PBE predicts that B2 CoAl in Pm-3m (-0.8% biaxial strain in the (001) plane) has a computed energy band gap of 0.00 eV. Experiment gives unstrained CoAl (Pm-3m) a band gap of 0 eV (metallic, no gap).
vdW-DF predicts that antifluorite Li2Te ([111] axis strained uniaxially by -1.2%) has a V/N of 24.4 Å3/atom. When unstrained Li2Te (Fm-3m) is measured, the volume is 22.93 Å³/atom (diffraction).
LDA predicts that ZrVGe2 in P4/mmm, no. 123 has a V/N of 17.4 Å3/atom.
PBEsol predicts that MgCdTe2 in P-4m2, no. 115 has a me* of 0.12 m₀.
PBE0@PBE predicts that calcite (CaCO3) has a computed energy band gap of 8.01 eV.
PBEsol gives AuCu2In in P3m1, no. 156 (at the lattice parameters of AuAg2In) (remark: doubtful) an avg. Fermi velocity vF of 9.325 10⁵ m/s.
vdW-DF-cx gives AuAgZn2 in Fm-3m a K0 of 150 GPa.
PBE+D3(BJ) gives ZnSiN2 in R3m, no. 160 an E_f of -0.57 eV atom⁻¹.
PBEsol gives rhombohedral GeTe a Voigt–Reuss–Hill shear modulus of 33.51 GPa, a Hill-averaged Young's modulus of 80.28 GPa, an elastic modulus C11 of 106.8 GPa, an elastic modulus C12 of 18.85 GPa and an elastic modulus C13 of 25.97 GPa. Experimentally, it has a shear modulus of 23.4 GPa (ultrasonic pulse-echo time of flight) and a Young's modulus of 50.9 GPa (resonant ultrasound spectroscopy at room temperature).
PBE gives Li2GeN2 in I4/mmm, no. 139 a hole effective mass mh* harmonically averaged over directions of 1.137 m₀.
PBEsol gives Ni4GeSi3 in R3, no. 146 a mean density of states in a window of roughly ±0.2 eV centred on EF of 0.359 states/eV per atom, a Voigt–Reuss–Hill shear modulus of 47.64 GPa, a Hill-averaged Young's modulus of 131.6 GPa, an elastic modulus C11 of 271.3 GPa, an elastic modulus C12 of 145.7 GPa and an elastic modulus C13 of 141.9 GPa.
PBEsol predicts that Ta2RuAl5 in P4/mmm, no. 123 has a V/N of 15.4 Å3/atom.
r2SCAN predicts that β-brass (CuZn) in Pm-3m, no. 221 (pressure: 8 GPa) has a V/N of 11.8 Å3/atom. In experiments on CuZn (Pm-3m) at ambient pressure, the volume is 12.77 Å³/atom (diffraction).
rigid-ion Morse (force field) gives layered α-LiAlO2 (pressure: 1.5 GPa) a V/N of 7.9 Å3/atom. Experimentally, LiAlO2 (P41212) at ambient pressure has a volume of 10.43 Å³/atom (345 K, diffraction).
r2SCAN gives alpha-Cr a mean density of states in a window of roughly ±0.4 eV centred on EF of 0.657 states/eV per atom.
PBEsol gives WVSi4 in P4/mmm a density ρ of 7.417 g/cm³, an average distance from each atom to its closest neighbor of 2.541 Å, an a of 3.159 Å, a c-axis length of 7.786 Å and a ⟨d⟩ from the V site to its 10 NNs of 2.557 Å.
LDA predicts that Be2TeS in P-4m2, no. 115 has a V/N of 17.4 Å3/atom.
r2SCAN predicts that RbO3Cl in R3m, no. 160 (remark: doubtful: two programs disagree under PBEsol) has a c-axis length of 8.057 Å. Experimentally, it has a = 6.092, c = 8.129 Å (KBrO3 type).
PET-MAD-S 1.6 (machine-learned potential) predicts that rocksaline MgMoN2 ((0001) in-plane biaxial strain of +2%) has an isotropic average of the lattice thermal conductivity tensor at room temperature of 39.40 W m-1 K-1, a phonon thermal conductivity κph in the plane normal to c at room temperature of 47.15 W m-1 K-1, a c-axis lattice thermal conductivity at room temperature of 23.89 W m-1 K-1 and a direction-averaged lattice contribution to the thermal conductivity at room temperature with every element isotopically pure of 47.72 W m-1 K-1.
PBEsol gives ScYAl2N4 in R3m, no. 160 (remark: without LO-TO splitting) a top zone-centre optical mode of 706 cm^-1.
PBEsol gives wurtzite ZnTe (pressure: 3 GPa) a hole effective mass mh* harmonically averaged over directions of 0.242 m₀, a Voigt–Reuss–Hill shear modulus of 23.58 GPa, a Hill-averaged Young's modulus of 62.94 GPa, an elastic modulus C11 of 97.16 GPa and an elastic modulus C12 of 50.91 GPa. Experimentally, ZnTe (F-43m) at ambient pressure has a shear modulus of 23.5 GPa and a Young's modulus of 61.1 GPa. Experimentally, ZnTe (phase not stated) at ambient pressure has a hole mass of 0.6 m_e (weighted average).
PBEsol gives SrPb3Te4 in Pm-3m, no. 221 an aggregate shear-wave velocity VS of 1.759 km s⁻¹ and a Debye temperature derived from elastic moduli of 179.6 K.
GLLB-SC gives cubic BAs in F-43m (+1.2% uniaxial strain along [111]) a computed Eg^dir of 3.646 eV. In the lab, unstrained BAs (zinc blende, F-43m) shows a smallest direct gap of 4.12 eV (300 K, spectroscopic ellipsometry).
r²SCAN+SOC predicts that TiTaCu2 in Fm-3m, no. 225 (at the lattice parameters of TiTaMo2) has a computed energy band gap of 0.00 eV.
PBEsol gives hcp Mg in P6_3/mmc, no. 194 a density ρ of 1.801 g/cm³, an average distance from each atom to its closest neighbor of 3.154 Å, an a of 3.176 Å, a c-axis length of 5.131 Å and a ⟨d⟩ from the Mg site to its 12 NNs of 3.165 Å. In the lab, Mg (P63/mmc) shows a density of 1.738 g/cm³ (hcp, 293 K) and a = 3.21, c = 5.21 Å (cph).
GW (G₀W₀@PBE) gives zinc-blende CdS ((001) in-plane biaxial strain of +2.4%) a computed energy band gap of 1.78 eV. Measurements on unstrained CdS (sphalerite, F-43m) find a band gap of 2.42 eV (298 K).
PBEsol gives SrSe in Fm-3m, no. 225 (at the lattice parameters of BaSe) a hole effective mass mh* harmonically averaged over directions of 0.444 m₀.
r2SCAN predicts that 4H-Ag in P63/mmc (at 5 GPa) has a mean density of states in a window of roughly ±0.2 eV centred on EF of 0.259 states/eV per atom, an avg. Fermi velocity vF of 14.31 10⁵ m/s, an orientationally averaged unscreened plasma frequency of 9.278 eV, a free-carrier plasma energy in the ab plane of 9.230 eV, a free-carrier plasma energy in the c direction of 9.375 eV and a directionally averaged resistivity–mean free path product of 8.444 10⁻¹⁶ Ω m². In the lab, Ag (Fm-3m) at ambient pressure shows a plasma energy of 9.12 eV (Drude model), a plasma energy of 9.01 eV (Drude fit by eye to infrared optical constants) and a plasma energy of 9.01 eV.
SevenNet-l3i5 (machine-learned potential) gives TaWMo2 in F-43m, no. 216 a Voigt–Reuss–Hill shear modulus of 47.27 GPa, a Hill-averaged Young's modulus of 134.4 GPa, an elastic modulus C11 of 354.3 GPa, an elastic modulus C12 of 251.0 GPa, an elastic modulus C44 of 44.56 GPa and a Poisson's ratio (Hill) of 0.421.
PBE predicts that Ga3Ni2 in P-3m1, no. 164 has an E_f of -0.40 eV atom⁻¹.
r2SCAN gives TiVMoC2 in R3m, no. 160 a product of resistivity and electron mean free path in the ab plane of 14.29 10⁻¹⁶ Ω m², a ρ0 × λ (∥ c) of 13.28 10⁻¹⁶ Ω m², a Poisson's ratio (Hill) of 0.253, an aggregate compressional wave velocity VP of 8.174 km s⁻¹, an aggregate shear-wave velocity VS of 4.702 km s⁻¹ and a Debye temperature derived from elastic moduli of 696.5 K.
LDA predicts that rhombohedral Sb (remark: doubtful) has a mean density of states in a window of roughly ±0.4 eV centred on EF of 0.181 states/eV per atom.